{"formula": "Ru3Pt", "sg": "No. 139", "xc": "r²SCAN", "density of electronic states g(E) within roughly 0.2 eV on either side of the Fermi level [states/eV per atom]": 0.953}
{"formula": "Cu3In4Sn", "sg": "P4mm", "xc": "PBEsol", "mean atomic volume [Å3/atom]": 19}
{"formula": "S", "sg": "No. 139", "case": "P = 3 GPa", "xc": "r2SCAN+D3(BJ)", "mean atomic volume [Å3/atom]": 20, "expt.": "S (Fddd) at ambient pressure: volume 25.76 Å³/atom (298 K, diffraction)"}
{"formula": "SrYAuS3", "sg": "No. 63", "xc": "PBEsol", "hole effective mass (harmonic mean over directions) [m0]": 0.501, "VRH shear modulus G [GPa]": 18.69, "VRH Young's modulus [GPa]": 50.85, "energy difference ΔE with respect to the P21/m phase [meV atom⁻¹]": -6.29, "polycrystalline Poisson's ratio ν (Hill average)": 0.361}
{"formula": "IrSbTe", "sg": "No. 198", "case": "(111) in-plane biaxial strain of -1%", "xc": "HSE06", "computed minimum direct band gap [eV]": 1.667, "hole effective mass (harmonic mean over directions) [m0]": 0.253, "energy relative to the unstrained structure [meV atom⁻¹]": 3.946, "⟨σ_∥⟩ (tension positive) [GPa]": -2.907}
{"formula": "ZrPt2Ga", "sg": "No. 131", "xc": "PBEsol", "mean atomic volume [Å3/atom]": 16}
{"formula": "Ir4AgCu", "sg": "Amm2", "case": "+2.4% uniaxial strain along [010], other dimensions held", "xc": "HISS+SOC", "computed energy gap [eV]": 0.0}
{"formula": "Sc3As2Te", "sg": "P-3m1", "xc": "MS1", "density of electronic states g(E) within roughly 0.2 eV on either side of the Fermi level [states/eV per atom]": 0.268}
{"formula": "CsKVF2Br4", "sg": "No. 119", "xc": "HSE06", "mean atomic volume [Å3/atom]": 32}
{"formula": "LaFeIrGa2", "sg": "No. 119", "xc": "vdW-DF-cx", "density of electronic states g(E) within roughly 0.2 eV on either side of the Fermi level [states/eV per atom]": 0.916, "spin polarisation of the electronic states near the Fermi level [%]": -33.07, "largest local magnetic moment (spin contribution) [μB]": 2.332}
{"formula": "MoN", "sg": "No. 62", "case": "-1.6% [001] uniaxial strain", "xc": "MGGAC", "computed energy gap [eV]": 0.0, "expt.": "unstrained MoN (hexagonal, ordered, P63mc): band gap 0 eV (a metal, no gap)"}
{"formula": "K", "sg": "No. 229", "xc": "r²SCAN", "C44 [GPa]": 2.68, "polycrystalline Poisson's ratio ν (Hill average)": 0.333, "expt.": "C44 1.88 GPa (single crystal, 298 K, adiabatic), Poisson's ratio 0.381 (Voigt-Reuss-Hill average of measured elastic constants)"}